Simulation summary

When rhombohedral Hf$_2$NbN$_2$ (R3m) is calculated with DFT-PBE, the enthalpy of formation is -1.33 eV per atom.

When tetragonal Sr$_2$RuTaO$_6$ (P4/mmm) (+2.25% uniaxial strain along [110]) is calculated with DFT-PBEsol, the electronic density of states near the Fermi level (within about 0.2 eV) is 0.271 states/eV per atom, the spin polarization around the Fermi energy is -35.31 %, the largest atomic spin magnetic moment is 0.602 μ_B, the elastic strain energy is 3.990 meV/atom and the σ (uniaxial, tension positive) is 4.690 GPa.

We ran GW (G0W0@PBE) on rutile HfO2 (P42/mnm) and found that its computed E$_{gap}$ is 5.49 eV. Experimentally, HfO2 (phase not stated) has a band gap of 5.68 eV.

We ran MACE-MPA-0 (machine-learned potential) on Ta7NbC2N2 (Pm) (-3.6% biaxial strain in the (010) plane) and found that its elastic strain energy is 61.30 meV/atom and its average in-plane stress (σ$_{xx}$ + σ$_{yy}$)/2 (tensile > 0) is -21.42 GPa.

We ran vdW-DF2 on γ-indium monoselenide (R3m) (at 4.5 GPa) and found that its V/N is 29.8 Å^3/atom.

When cubic potassium hexachloroniobate(V) (KNbCl$_6$) (F$\bar{4}$3m) is calculated with PBE+D3(BJ), the enthalpy of formation is -1.57 eV per atom.

When a freestanding sheet of PbGeS$_2$Se$_2$ is calculated with DFT-PBE, the electronic density of states near the Fermi level (within about 0.2 eV) is 0.248 states/eV per atom.

We ran DFT-PBE on tetragonal TaMoCo$_6$ (P4/mmm) (+1.5% biaxial strain in the (001) plane) and found that its electronic density of states near the Fermi level (within about 0.2 eV) is 0.870 states/eV per atom, its spin polarization around the Fermi energy is -3.10 %, its largest atomic spin magnetic moment is 0.401 μ_B, its elastic strain energy is 5.648 meV/atom and its average in-plane stress (σ$_{xx}$ + σ$_{yy}$)/2 (tensile > 0) is 5.146 GPa.

When trigonal WMoSSe$_3$ (P3m1) (+1.5% shear strain between [1-100] and [11-20]) is calculated with rev-vdW-DF2, the computed E$_{gap}$ is 0.81 eV.

We ran DFT (LDA) on trigonal Sn$_3$Si$_3$C$_2$ (P3m1) (on the lattice of Ge3Si3C2) and found that its average distance from each atom to its closest neighbor is 2.160 Å and its average Sn-site bond length (first coordination sphere) is 2.277 Å.

When a freestanding sheet of titanium(III) oxychloride (TiOCl) is calculated with DFT-PBEsol, the cell length a is 3.210 Å, the lattice parameter b is 3.990 Å, the average distance from each atom to its closest neighbor is 2.131 Å, the distance between the outermost atomic planes is 4.930 Å, the distance from chlorine to the closest atom in its first coordination shell is 2.399 Å and the maximum first-shell bond length around chlorine is 2.399 Å.

When δ-NbNi$_3$ is calculated with SCAN (remark: doubtful: it includes the strain energy of another functional's geometry), the enthalpy of formation is -0.29 eV per atom. Experimentally, it has a formation enthalpy of -130 kJ/mol, or -0.33 eV per atom (give or take 0.049, by calorimetry).

We ran DFT-PBEsol on paraelectric lithium tantalate (at 8 GPa) and found that its conduction-band effective mass is 0.65 m₀.

We ran DFT-PBEsol on a freestanding sheet of Sn$_3$Ge$_5$S$_4$Se$_4$ (+2% biaxial strain in its plane) and found that its reciprocal of the direction-averaged inverse hole effective mass is 0.270 m₀, its elastic strain energy is 5.292 meV/atom and its average in-plane stress (tensile positive) is 2.091 N/m.

We ran PET-MAD-S 1.6 (machine-learned potential) on trigonal InGa$_4$AlN$_6$ (P3m1) (-3% uniaxial strain along [0001]) and found that its elastic strain energy is 11.03 meV/atom and its σ (uniaxial, tension positive) is -9.794 GPa.

When orthorhombic TaVW$_2$ (Pmmm) is calculated with DFT-r2SCAN, the enthalpy of formation is -0.05 eV per atom.

We ran DFT-PBE on rhombohedral Zr$_3$Sn$_3$N$_8$ (R$\bar{3}$m) and found that its computed E$_g$ (direct) is 1.798 eV.

When trigonal TaSiC$_2$ (P3m1) (P3m1 order with 25% unlike pairs) is calculated with DFT-PBEsol, the electronic density of states near the Fermi level (within about 0.4 eV) is 0.311 states/eV per atom and the relative energy E$_{rel}$ (reference: P63mc ordering) is -82.86 meV/atom.

We ran DFT-PBEsol on B20 MnSi (P213) (-0.5% biaxial strain in the (001) plane) and found that its V/N is 11.1 Å^3/atom. Experiment gives unstrained MnSi (P213) a volume of 11.82 Å³/atom (diffraction).

We ran SCAN on B2 AlCo and found that its V/N is 11.1 Å^3/atom.

When Hf3TiAl2C2 (P3m1) (+0.75% biaxial strain in the (10-10) plane) is calculated with DFT-PBEsol, the V/N is 15.9 Å^3/atom.

We ran DFT-PBE on Li2TiMoO6 (R3) (on the lattice of Li2HfMoO6) and found that its wavenumber of the lowest-lying optical phonon at the Brillouin zone centre (negative if imaginary) is 141.8 cm^-1, its direction-averaged optical dielectric constant is 5.481, its n$_{avg}$ (long-wavelength limit, mean over directions) is 2.341 and its double refraction (n$_e$ − n$_o$) is -0.160.

We ran LAK on orthorhombic MnRu$_3$Pt$_2$Pd$_2$ (Pmmm) (remark: not the ground state; doubtful) and found that its net spin moment is 0.09 Bohr magnetons per atom.

We ran DFT (LDA) on VSSe (P3m1) (-0.8% biaxial strain in the (0001) plane) (remark: doubtful) and found that its electronic density of states near the Fermi level (within about 0.2 eV) is 0.733 states/eV per atom and its largest atomic spin magnetic moment is 0.000 μ_B.

When RuCoNiAl6 (P3m1) (on the lattice of RuCoNiSi6) is calculated with DFT-r2SCAN, the electronic density of states near the Fermi level (within about 0.2 eV) is 0.426 states/eV per atom.

When tetragonal CsSn$_4$As$_3$ (P4/mmm) is calculated with DFT-PBE, the mass per unit volume is 5.053 g/cm^3, the average distance from each atom to its closest neighbor is 3.065 Å, the cell length a is 4.982 Å and the average distance from the Sn site to its 4 nearest neighbors is 2.971 Å.

We ran DFT-PBEsol on AlZrN2 (P-3m1) and found that its enthalpy of formation is -1.33 eV per atom.

When NaSrIn3P4 (P-43m) is calculated with PET-OMAD-S+D3(BJ) (machine-learned potential), the bulk modulus is 53 GPa.

We ran DFT-PBE on L12 CuAu$_3$ (remark: doubtful) and found that its electronic density of states near the Fermi level (within about 0.2 eV) is 0.332 states/eV per atom and its average Fermi velocity is 9.078 10⁵ m/s.

We ran HSE06@PBE on SnO (Cmc21) and found that its computed E$_{gap}$ is 2.09 eV. Experiment gives SnO (P4/nmm) a band gap of 0.7 eV.

When monoclinic ScIn$_2$BN$_4$ (C2/m) is calculated with DFT-PBEsol (remark: doubtful), the reciprocal of the direction-averaged inverse hole effective mass is 0.634 m₀.

We ran PW91 on orthorhombic SiGe (Pmna) (+3% shear strain between [100] and [010]) and found that its wavenumber of the lowest-lying optical phonon at the Brillouin zone centre (negative if imaginary) is 71.94 cm^-1.